γ-InSe, -2% [1-100] uniaxial strain | r²SCAN+D3(BJ) (remark: without LO-TO splitting) | top optical phonon 231 cm⁻¹ [measured: unstrained InSe (gamma (layered), R3m): highest zone-centre phonon 227 cm⁻¹ (Raman)]
BaMgTiSe4 (space group P4/nbm, No. 125) | SevenNet-0 (machine-learned potential) (remark: without LO-TO splitting) | top optical phonon 340 cm⁻¹
Au2Ag3 (space group I4/mmm, No. 139), P = 3 GPa | DFT (LDA) (remark: without LO-TO splitting) | top optical phonon 191 cm⁻¹
Mg2ZnSeTe2 (space group I-4m2, No. 119) | DFT-PBEsol (remark: without LO-TO splitting) | top optical phonon 295 cm⁻¹
LiAuF4 (space group I4/mcm, No. 140) | DFT-r2SCAN (remark: without LO-TO splitting) | top optical phonon 583 cm⁻¹
Mn3Mo (space group Immm, No. 71) | DFT-PBEsol (remark: without LO-TO splitting) | top optical phonon 296 cm⁻¹
Mg6CdO7 (space group I4/mmm) | DFT-PBEsol (remark: without LO-TO splitting) | top optical phonon 672 cm⁻¹
Sr3Ca3CoCu2Al3 (space group Cm, No. 8), P = 0.5 GPa | DFT-PBEsol (remark: without LO-TO splitting) | top optical phonon 308 cm⁻¹
Mg3Zn3S2Te3Se (space group Cm, No. 8), +1% [010] uniaxial strain | DFT-r2SCAN (remark: without LO-TO splitting) | top optical phonon 327 cm⁻¹
AlB6N4P3 (space group R3m, No. 160) | DFT-r2SCAN (remark: without LO-TO splitting) | top optical phonon 1149 cm⁻¹
HgScAu2Si2 (space group P-6m2, No. 187), ε_biax = +4.5% in the (0001) plane, all other strains zero | PET-OMAD-S (machine-learned potential) (remark: without LO-TO splitting) | top optical phonon 259 cm⁻¹
Mg3ZrRh4 (space group P4/mmm) | DFT-PBEsol (remark: without LO-TO splitting) | top optical phonon 333 cm⁻¹
CsCdP (space group P63/mmc, No. 194) | vdW-DF3-opt1 (remark: without LO-TO splitting) | top optical phonon 266 cm⁻¹
Rb2LiInF6 (space group Fm-3m) | DFT-PBEsol (remark: without LO-TO splitting) | top optical phonon 484 cm⁻¹
Rb2Ga2SiGe (space group P-6m2, No. 187) | DFT-HSE06 (remark: without LO-TO splitting) | top optical phonon 360 cm⁻¹
MoIr3 (space group P63/mmc), +1.5% biaxial strain in the (0001) plane | DFT-HSE06 (remark: without LO-TO splitting) | top optical phonon 217 cm⁻¹
LaYSc2Au4Si4 (space group C2/m) | PET-OMAD-S (machine-learned potential) (remark: without LO-TO splitting) | top optical phonon 351 cm⁻¹
Ca3GeF2 (space group Cmcm, No. 63), at the lattice parameters of Ca3SnF2 | DFT-PBEsol (remark: without LO-TO splitting) | top optical phonon 392 cm⁻¹
W3S8O (space group Cmmm, No. 65), P = 2 GPa | GFN1-xTB (tight binding) (remark: without LO-TO splitting) | top optical phonon 618 cm⁻¹
Ca3S2Se (space group P-3m1) | DFT-PBEsol (remark: without LO-TO splitting) | top optical phonon 306 cm⁻¹
B3N2P (space group I-4m2, No. 119), P = 5 GPa | DFT-r2SCAN (remark: without LO-TO splitting) | top optical phonon 1067 cm⁻¹
Hf3S4Te2 (space group P-3m1, No. 164) | r²SCAN+rVV10 (remark: without LO-TO splitting) | top optical phonon 311 cm⁻¹
Mg2Cu3Zn3 (space group Amm2, No. 38) | PET-MAD-S 1.6 (machine-learned potential) (remark: without LO-TO splitting) | top optical phonon 316 cm⁻¹
Ba2CdB2O6 (space group C2/m, No. 12), +3% [010] uniaxial strain | DFT-r2SCAN (remark: without LO-TO splitting) | top optical phonon 1223 cm⁻¹